In4Al2AsPSb4 (C2) by HSE06 hybrid DFT → density 5.078 g/cm³, mean distance to the nearest neighbour 2.638 Å, lattice constant a 6.222 Å, lattice constant b 18.69 Å, lattice constant c 6.222 Å, β of the conventional cell 90.49 °
ordered PtTeSe0.5S0.5 (Pm) by r2SCAN meta-GGA → density 9.125 g/cm³, mean distance to the nearest neighbour 2.553 Å, lattice constant a 5.324 Å, lattice constant b 3.864 Å, lattice constant c 6.690 Å, β of the conventional cell 90.22 °
CrCo3 (Pm-3m) by r2SCAN meta-GGA → density 8.155 g/cm³, mean distance to the nearest neighbour 2.544 Å, lattice constant a 3.598 Å, mean distance from the Co site to its 12 nearest neighbours 2.544 Å
A15 V3Au, -0.8% (110) biaxial strain by r2SCAN meta-GGA → density 10.32 g/cm³, mean distance to the nearest neighbour 2.478 Å, shortest distance from V to its first shell of neighbours 2.401 Å, longest distance from V to its first shell of neighbours 2.988 Å, strain normal to the (110) plane 0.844 %
PbCdSTe (R3m) by DFT (PBEsol) → density 6.354 g/cm³, mean distance to the nearest neighbour 2.687 Å, lattice constant a 4.807 Å, lattice constant c 18.78 Å, mean distance from the Pb site to its 4 nearest neighbours 2.843 Å
ordered Sn0.2Si0.8 (C2/m) by r2SCAN meta-GGA → density 3.381 g/cm³, mean distance to the nearest neighbour 2.394 Å, lattice constant a 13.29 Å, lattice constant b 3.997 Å, lattice constant c 9.818 Å, β of the conventional cell 119.5 °
Hf5C2Ge2Sn (R3m) by r2SCAN meta-GGA → density 9.584 g/cm³, mean distance to the nearest neighbour 2.376 Å, lattice constant a 3.357 Å, lattice constant c 62.88 Å, mean distance from the Hf site to its first shell of neighbours 2.415 Å
AlSc2Zr (P4/mmm) by r2SCAN meta-GGA → density 3.978 g/cm³, mean distance to the nearest neighbour 3.022 Å, lattice constant a 3.272 Å, lattice constant c 8.114 Å, mean distance from the Al site to its 12 nearest neighbours 3.066 Å
ordered Ti0.5Zr0.5GeSi (F222) by r2SCAN meta-GGA → density 5.823 g/cm³, mean distance to the nearest neighbour 2.638 Å, lattice constant a 5.057 Å, lattice constant b 8.659 Å, lattice constant c 8.870 Å, mean distance from the Zr site to its 10 nearest neighbours 2.812 Å
CaZnOTe (P63mc) by r2SCAN meta-GGA → density 4.806 g/cm³, mean distance to the nearest neighbour 2.202 Å, lattice constant a 4.047 Å, lattice constant c 12.14 Å, mean distance from the Ca site to its 3 nearest neighbours 2.383 Å
Zn2Hg4Se5Te (P3m1) by r2SCAN meta-GGA → density 7.152 g/cm³, mean distance to the nearest neighbour 2.594 Å, lattice constant a 4.277 Å, lattice constant c 21.33 Å, mean distance from the Zn site to its 4 nearest neighbours 2.559 Å
ordered K0.5Rb1.5ZnSe2 (Cm) by HSE06 hybrid DFT → density 3.835 g/cm³, mean distance to the nearest neighbour 2.888 Å, lattice constant a 15.38 Å, lattice constant b 6.577 Å, lattice constant c 7.174 Å, β of the conventional cell 117.7 °
germanium monophosphide (P-3m1) by rev-vdW-DF2 → density 4.217 g/cm³, mean distance to the nearest neighbour 2.382 Å, lattice constant a 3.712 Å, lattice constant c 6.837 Å, mean distance from the Ge site to its 4 nearest neighbours 2.407 Å [measured: GeP (tetragonal high-pressure phase (distorted NaCl), quenched, I4mm): density 4.9 g/cm³ (X-ray density)]
Ga7P2N3Sb2 (R3m) by r2SCAN meta-GGA → density 5.396 g/cm³, mean distance to the nearest neighbour 2.153 Å, lattice constant a 3.689 Å, lattice constant c 65.44 Å, mean distance from the N site to its 4 nearest neighbours 2.121 Å
GaP (I4mm) by r2SCAN meta-GGA → density 4.659 g/cm³, mean distance to the nearest neighbour 2.373 Å, lattice constant a 3.432 Å, lattice constant c 6.096 Å, mean distance from the Ga site to its 5 nearest neighbours 2.489 Å [measured: GaP (zinc blende, F-43m): density 4.138 g/cm³]
LuCaPO (R-3m) by r2SCAN meta-GGA → density 5.494 g/cm³, mean distance to the nearest neighbour 2.360 Å, lattice constant a 4.189 Å, lattice constant c 31.27 Å, mean distance from the Ca site to its 7 nearest neighbours 3.020 Å
Mn3Ni2 (Immm) by DFT (PBEsol) → density 8.988 g/cm³, mean distance to the nearest neighbour 2.245 Å, lattice constant a 2.412 Å, lattice constant b 3.919 Å, lattice constant c 11.03 Å, mean distance from the Mn site to its 14 nearest neighbours 2.574 Å
Ti3IrPdIn3 (P-6) by r2SCAN meta-GGA → density 9.111 g/cm³, mean distance to the nearest neighbour 2.714 Å, lattice constant a 7.343 Å, lattice constant c 3.070 Å, mean distance from the Pd site to its 11 nearest neighbours 2.840 Å
La2OTe2 (Ibam) by HSE06 hybrid DFT → density 6.474 g/cm³, mean distance to the nearest neighbour 2.759 Å, lattice constant a 6.894 Å, lattice constant b 12.96 Å, lattice constant c 6.304 Å, mean distance from the Te site to its 7 nearest neighbours 3.354 Å
SrPdAs (P6_3/mmc) by r2SCAN meta-GGA → density 6.272 g/cm³, mean distance to the nearest neighbour 2.760 Å, lattice constant a 4.280 Å, lattice constant c 8.976 Å, mean distance from the As site to its 3 nearest neighbours 2.471 Å [measured: a = 4.242, c = 9.01 Å (295 K, powder XRD)]
Ba2La4S7O (R3m) by r2SCAN meta-GGA → density 4.040 g/cm³, mean distance to the nearest neighbour 2.766 Å, lattice constant a 8.386 Å, lattice constant c 21.67 Å, mean distance from O to its 4 nearest neighbours 2.567 Å, mean distance from S to its 4 nearest neighbours 2.926 Å
ordered Ga0.4Al0.6P (C2) by r2SCAN meta-GGA → density 3.056 g/cm³, mean distance to the nearest neighbour 2.365 Å, lattice constant a 12.22 Å, lattice constant b 5.464 Å, lattice constant c 8.638 Å, β of the conventional cell 135.0 °
MgYZnGa (F-43m) by r2SCAN meta-GGA → density 5.163 g/cm³, mean distance to the nearest neighbour 2.960 Å, lattice constant a 6.836 Å, mean distance from the Zn site to its 8 nearest neighbours 2.960 Å
RhNiCuAl3 (Amm2) by r2SCAN meta-GGA → density 6.491 g/cm³, mean distance to the nearest neighbour 2.450 Å, lattice constant a 3.978 Å, lattice constant b 4.018 Å, lattice constant c 9.801 Å, mean distance from the Rh site to its 13 nearest neighbours 2.683 Å
CsCl3 (R-3m) by HSE06 hybrid DFT → density 1.973 g/cm³, mean distance to the nearest neighbour 2.588 Å, lattice constant a 5.729 Å, mean distance from the Cs site to its 6 nearest neighbours 3.544 Å
Li2BaO2 (P-3m1) by HSE06 hybrid DFT → density 4.434 g/cm³, mean distance to the nearest neighbour 2.033 Å, lattice constant a 3.669 Å, lattice constant c 5.885 Å, mean distance from the Li site to its 4 nearest neighbours 2.149 Å
pyrite-type platinum diantimonide, -2.25% (001) biaxial strain by r2SCAN meta-GGA → density 10.96 g/cm³, mean distance to the nearest neighbour 2.655 Å, shortest distance from Sb to its first shell of neighbours 2.655 Å, longest distance from Sb to its first shell of neighbours 2.782 Å, strain normal to the (001) plane 1.082 % [measured: unstrained PtSb2 (Pa-3): density 10.964 g/cm³ (300 K)]
La7In (Fm-3m), +4.5% uniaxial strain along [110] by DFT (PBEsol) → density 6.984 g/cm³, mean distance to the nearest neighbour 3.545 Å, shortest distance from La to its first shell of neighbours 3.545 Å, longest distance from La to its first shell of neighbours 3.710 Å, mean transverse strain -1.114 %
Al2InBNP3 (Cm) by r2SCAN meta-GGA → density 3.545 g/cm³, mean distance to the nearest neighbour 2.007 Å, lattice constant a 11.78 Å, lattice constant b 3.620 Å, lattice constant c 6.357 Å, β of the conventional cell 98.03 °
In3PBi2 (P3m1) by r2SCAN meta-GGA → density 6.460 g/cm³, mean distance to the nearest neighbour 2.739 Å, lattice constant a 4.569 Å, lattice constant c 11.28 Å, mean distance from the Bi site to its 4 nearest neighbours 2.875 Å
TiSiC2 (P6_3mc) by DFT (PBEsol) → density 3.591 g/cm³, mean distance to the nearest neighbour 1.913 Å, lattice constant a 3.221 Å, lattice constant c 10.29 Å, mean distance from the Ti site to its 4 nearest neighbours 2.002 Å
NiPd5 (P-62m) by r2SCAN meta-GGA (remark: doubtful: two programs disagree under PBEsol) → density 11.31 g/cm³, mean distance to the nearest neighbour 2.697 Å, lattice constant a 4.698 Å, mean distance from the Ni site to its 12 nearest neighbours 2.729 Å